Calculated properties

| crystal | space group | system | expt. | method | remark | result |
|---|---|---|---|---|---|---|
| Ta | Im-3m | V substituting for Ta, 1 in 32 | - | PET-MAD-S 1.6 (machine-learned potential) | - | substitution energy 0.04 eV |
| Hf2TiSnS8 | Pm | sheet, 1 layer | - | DFT (LDA) | - | calculated E_g (direct) 0.769 eV |
| Ga3As2Sb(100) surface | I-4m2, tetragonal | film thickness 4.1 Å | - | DFT-PBE | doubtful: it includes the strain energy of another functional's geometry | γ_surf 0.39 J/m2 |
| Mn-Fe-Co compound Mn2Fe2Co | C2/m, monoclinic | (110)-oriented surface, film thickness 11.1 Å | - | WC | - | net magnetic moment μ 1.81 μB/atom |
| Pb3GeSi3C5 | P3m1, trigonal | Sb substituting for Pb (SbPb) (site 1 of 3), substitution level 1/9 | - | DFT-PBE | - | cell parameter a 3.549 Å; lattice constant c 17.82 Å; mean dopant–neighbour distance over the 4 closest atoms 2.135 Å; change in average atomic volume -0.826 % |
| PbSiAs2 | R3m, rhombohedral | nanosheet, 1 monolayer | - | SevenNet-0+D3(BJ) (machine-learned potential) | - | cleavage energy 0.36 J/m2 |
| ordered In0.5GaAl0.5O3 | Cm, monoclinic | - | - | HSE03 | - | calculated largest energy gap near the Fermi level 3.753 eV; calculated energy gap between occupied and unoccupied states 3.753 eV |
| ordered Ta0.75Nb0.25S2 | Pmm2, orthorhombic | Cl substituting for S (ClS) (site 1 of 4), substitution level 1/16 | - | PBE+D3(BJ) | - | substitution energy -0.61 eV |
| Bi2Sb2SeTe5 | P1 | neutral Te-on-Sb antisite (next to 1 Se and 5 Te), 30-atom cell, from the pure elements | - | PET-OMat-S+D3(BJ) (machine-learned potential) | - | defect formation energy 0.77 eV |
| cadmium gallium tantalum phosphide Cd2GaTaP4 | Pmm2, orthorhombic | Ge substituting for Ga (GeGa), substitution level 1/4 | - | DFT (LDA) | doubtful: the moment doesn't fit the electron count, so bands are partly filled on this k-mesh | total spin magnetic moment of the cell 0.686 μ_B; max. atomic spin moment m_s 0.152 μ_B |
| SbNbN2Cl2 | R3m, rhombohedral | nanosheet, layer count 2 | - | SCAN | doubtful | electron work function 6.51 eV |
| fcc cobalt(110) surface | - | film thickness 5.0 Å | Co (Fm-3m): mean surface energy 1.95 J/m² (solid-vapour, near melting point) | SevenNet-0 (machine-learned potential) | - | γ_surf 2.45 J/m2 |
| ordered MnSi0.5Ge0.5(100) surface | P2_1, monoclinic | film thickness 9.2 Å | - | DFT-PBE | - | electron work function 4.29 eV |
| Li-Au-Sn compound Li2Au3Sn | C2/m, monoclinic | (010)-oriented surface, film thickness 8.4 Å | - | DFT-PBE | - | mean density of states in a window of roughly ±0.2 eV centred on E_F 0.255 states/eV per atom |
| β-quartz germanium dioxide | - | - | GeO2 (rutile, P42/mnm): band gap 4.68 eV (10 K, optical absorption) | DFT-PBE | - | calculated band gap 3.27 eV |
| Pt-Ga compound Pt2Ga3 | P-3m1, trigonal | (0001)-oriented surface, film thickness 20.9 Å | - | WC | - | calculated band gap 0.00 eV |
| perovskite yttrium chromite | - | - | - | DFT-PBE | not the ground state | V/N 11.2 Å3/atom |
| corundum-type indium oxide | R-3c, rhombohedral | Ga substituting for In (GaIn), substitution level 1/12 | - | r2SCAN+rVV10 | - | substitution energy -0.26 eV |
| MgZnO2 | P3m1 | neutral O vacancy (site 5 of 6), 36-atom cell | MgZnO2 (alloy, P63mc): band gap 4.5 eV (film) | DFT-PBEsol | - | calculated largest energy gap near the Fermi level 0.948 eV; calculated energy gap between occupied and unoccupied states 0.948 eV |
| scandium bismuth oxide Sc3BiO6 | R3, rhombohedral | - | - | SCAN | - | V/N 12.7 Å3/atom |
| NbSi2 | - | (0001) film, about 13 Å thick, with Mo for the outermost Nb | - | DFT-PBE | - | mean density of states in a window of roughly ±0.2 eV centred on E_F 0.532 states/eV per atom |
| tantalum vanadium carbide Ta2VC3 | Immm, orthorhombic | (010)-oriented surface, film thickness 8.7 Å | - | DFT-PBEsol | - | mean distance to the closest neighbouring atom 2.080 Å; distance between the top and bottom atomic planes of the slab 6.676 Å; minimum distance between any two atoms 1.968 Å |
| silver lead gold antimonide Ag3Pb3AuSb | Pmm2, orthorhombic | - | - | DFT (r2SCAN) | - | V/N 25.3 Å3/atom |
| zirconium tetrachloride | P2/c, monoclinic | - | - | TPSS | doubtful | m_e* 3.29 m₀ |